VCo2Ga (space group Pm-3m); BEEF-vdW (remark: doubtful: it includes the strain energy of another functional's geometry); ΔH_f -0.22 eV/atom; vs expt.: VCo2Ga (Fm-3m): formation enthalpy = -113 kJ/mol (at 298 K, by direct synthesis calorimetry)
Ag2Cr2SnS6 (space group C2/c); PBEsol; ΔH_f -0.45 eV/atom
Sr2Cu2SnGe3 (space group Amm2); HSE06 (remark: doubtful: it includes the strain energy of another functional's geometry); ΔH_f -0.40 eV/atom
BaYLiTe3 (space group Cmcm); AM05 (remark: doubtful: it includes the strain energy of another functional's geometry); ΔH_f -1.46 eV/atom
Y2Hf2Co3 (space group R-3m); SevenNet-0 (machine-learned potential) (remark: doubtful: it relaxed to a cell whose proportions differ from the given one's by over 8%); ΔH_f -0.25 eV/atom
Y2Au2ZnHg2 (space group P-1), P-1 order with 25% unlike pairs; HSE06 (remark: doubtful: it includes the strain energy of another functional's geometry); ΔH_f -0.58 eV/atom
Ti2ZrMoSe8 (space group C2/m); LDA (remark: doubtful: it includes the strain energy of another functional's geometry); ΔH_f -0.98 eV/atom
NbWS4 (space group P2/m); r2SCAN+D3(BJ); ΔH_f -0.95 eV/atom
V7Ir (space group I4/mmm); optB86b-vdW (remark: doubtful: it includes the strain energy of another functional's geometry); ΔH_f -0.28 eV/atom
C4H5BrAtN3 (space group P-1); r2SCAN+D3(BJ); ΔH_f -0.15 eV/atom
BaPdPb3 (space group I4mm); vdW-DF-C09; ΔH_f -0.49 eV/atom
Ba2AgAuIn (space group Pmmm); SCAN+rVV10 (remark: doubtful: it includes the strain energy of another functional's geometry); ΔH_f -0.60 eV/atom
MgCd3STe3 (space group R3m); PBEsol; ΔH_f -0.51 eV/atom
Ge2H4O2SSe (space group Pc); rVV10; ΔH_f -0.28 eV/atom
C18H4Cl4As4S4 (space group P-1); r2SCAN+D3(BJ); ΔH_f 0.14 eV/atom
Fe2NiB2 (space group P4/mbm); LDA (remark: doubtful); ΔH_f -0.38 eV/atom
CdLa2MnO6 (space group R3), R3 chemical order, 57% hetero-pairs; PBEsol; ΔH_f -2.48 eV/atom
TiGeO4 (space group I-4m2); LAK (remark: doubtful: it includes the strain energy of another functional's geometry); ΔH_f -2.59 eV/atom
Hf8NiCu3 (space group P4/mmm); PET-OMat-S (machine-learned potential); ΔH_f -0.20 eV/atom
Rh4AuMg3 (space group I4/mmm); LDA (remark: doubtful: it includes the strain energy of another functional's geometry); ΔH_f -0.28 eV/atom
Y2NOCl (space group P3m1); HSE06 (remark: doubtful: it includes the strain energy of another functional's geometry); ΔH_f -2.69 eV/atom
Sn3Sb6Te11Se (space group Cm); r2SCAN+rVV10; ΔH_f -0.18 eV/atom
AgSn2InTe4 (space group Imma), Imma chemical order, 46% hetero-pairs; PBEsol; ΔH_f -0.23 eV/atom
SbS2 (space group Pa-3); r2SCAN+D4 (remark: doubtful: it includes the strain energy of another functional's geometry); ΔH_f -0.06 eV/atom
PbHg2SeTe2 (space group I4/mmm); LDA; ΔH_f -0.21 eV/atom
Al5NPAs3 (space group Imm2); r2SCAN; ΔH_f -0.65 eV/atom
NbNi2 (space group I4/mmm); PET-OMat-S (machine-learned potential); ΔH_f -0.24 eV/atom
Sn3S3Se2Te (space group P3m1); rev-vdW-DF2; ΔH_f -0.35 eV/atom
In3BP2Sb2 (space group Pm); HSE06 (remark: doubtful: it includes the strain energy of another functional's geometry); ΔH_f 0.08 eV/atom
Sr4HgPb2 (space group R-3m); MS2 (remark: doubtful: it includes the strain energy of another functional's geometry); ΔH_f -0.57 eV/atom
C18H14N2O2Te2 (space group P21/c); r2SCAN+D3(BJ); ΔH_f -0.05 eV/atom
Fe5PtNi2 (space group I4/mmm); r2SCAN; ΔH_f -0.13 eV/atom